First-principles data

Compound & Symmetry & System & Functional & Remark & Result & experiment \\
\hline
AlCo$_2$W & P4/mmm & - & r2SCAN meta-GGA & - & density of states within about 0.2 eV of the Fermi level 0.367 states/eV per atom; mean Fermi velocity 4.635 10⁵ m/s & - \\
ordered Sn$_{0.25}$Si$_{0.75}$ & P2$_1$/m & with the lattice vectors of GeSi$_3$ & r2SCAN meta-GGA & doubtful & density of states within about 0.4 eV of the Fermi level 0.102 states/eV per atom & - \\
ordered Cd$_{0.5}$Zn$_{0.5}$S & P$\bar{4}$m2 & pressure: 3 GPa & DFT (PBE) & - & hole mass (harmonic mean over directions) 0.341 m_e & - \\
Ti$_2$LiN$_3$ & Cmcm & - & PET-OMAD-S (machine-learned potential) & - & shear modulus (Hill average) 72.32 GPa; Young's modulus (Hill average) 183.6 GPa; Poisson's ratio (Hill average) 0.269; longitudinal speed of sound in a polycrystal 7.914 km/s; transverse speed of sound in a polycrystal 4.448 km/s; elastic Debye temperature 663.5 K & - \\
GeSc$_2$TeS$_3$ & Imm2 & +1.2% isotropic strain within the (001) plane & PET-OMat-S (machine-learned potential) & - & volume 23.6 Å³ per atom & - \\
Sn$_4$Mn$_6$HfGe$_2$ & P6/mmm & - & DFT (PBE) & - & density 8.956 g/cm³; mean distance to the nearest neighbour 2.624 Å; lattice constant a 5.282 Å; lattice constant c 8.657 Å; mean distance from the Hf site to its 20 nearest neighbours 3.190 Å & - \\
ordered Zr$_{0.375}$Ti$_{0.625}$Si & Pmm2 & pressure: 2 GPa & DFT (PBE) & - & density of states within about 0.4 eV of the Fermi level 0.581 states/eV per atom & - \\
FeSe & P4/nmm & - & optB88-vdW & not the ground state; doubtful & density of states within about 0.2 eV of the Fermi level 0.707 states/eV per atom; mean Fermi velocity 2.501 10⁵ m/s & - \\
Ga$_2$Co$_6$Mn$_3$Ge & P$\bar{3}$m1 & - & DFT (PBEsol) & - & lattice constant a 3.987 Å; lattice constant c 9.765 Å; density 9.024 g/cm³; mean distance to the nearest neighbour 2.425 Å & - \\
ordered NiGe$_{0.5}$Si$_{0.5}$ & Pmc2$_1$ & under +6.75% shear between [010] and [001] & DFT (PBE) & - & density of states within about 0.2 eV of the Fermi level 0.312 states/eV per atom; energy relative to the unstrained cell 21.06 meV/atom; shear stress 7.619 GPa & - \\
Cr$_4$TbLu & F$\bar{4}$3m & - & SevenNet-0 (machine-learned potential) & - & bulk modulus 86 GPa & - \\
In$_4$GaAlAs$_6$ & P3m1 & - & PET-OMAD-S (machine-learned potential) & - & lowest optical phonon at the zone centre (negative if imaginary) 28.32 cm⁻¹ & - \\
MnP-type PtSi & - & +1% [010] uniaxial strain & DFT (PBEsol) & - & volume 14.9 Å³ per atom & unstrained PtSi (Pnma): volume 14.95 Å³/atom (diffraction) \\
Sc$_4$Sb$_2$O & I4/mmm & - & MACE-MPA-0 (machine-learned potential) & - & bulk modulus 83 GPa & - \\
Al2NP & P3m1 & -1% biaxial strain in the (0001) plane & AM05 & - & volume 14.7 Å³ per atom & - \\
rock-salt ZrN & Fm-3m & - & DFT (PBEsol) & - & formation energy -1.93 eV per atom & formation enthalpy -87 kcal/mol (298 K) \\